Computed values

formula; symmetry; system; method; volume [Å³/atom]; measured
NaAlAsH; P6₃mc, hexagonal; +1% uniaxial deformation along [112̄0]; r2SCAN meta-GGA; 18.7; -
Pb₂SrHf₂O₇; I4/mmm, tetragonal; -; HISS+SOC; 14.7; -
Zn2Sn3O8; C2/m; -; HISS; 12.2; -
LuWO4; Cmmm; -; HSE06 hybrid DFT; 12.5; -
RbAlS₂; Ama2, orthorhombic; -; HSE06 hybrid DFT; 32.5; -
tetragonal barium metaplumbate; I4/mcm, tetragonal; -; SevenNet-l3i5+D3(BJ) (machine-learned potential); 16.1; BaPbO3 (C2/m): volume = 15.47 Å³/atom (diffraction)
carbon disulfide; Pa3̄, cubic; -; HSE06+D3; 30.7; -
Y₃LuNi₄Sb₄; P4̄3m, cubic; -; GGA-PBEsol; 20.3; -
Ca₂Y₂AgAuTe₆; Amm2, orthorhombic; +1% (001) biaxial strain; r2SCAN meta-GGA; 30.0; -
SeOF2; P21/m; -; vdW-DF3-opt1; 15.3; SeOF2 (Pca21): volume = 16.44 Å³/atom (diffraction)
ordered HgSe₀.₇₅S₀.₂₅; Amm2, orthorhombic; -; GGA-PBEsol; 29.4; -
CoAuAg₂; R3m, rhombohedral; -; HSEsol; 15.9; -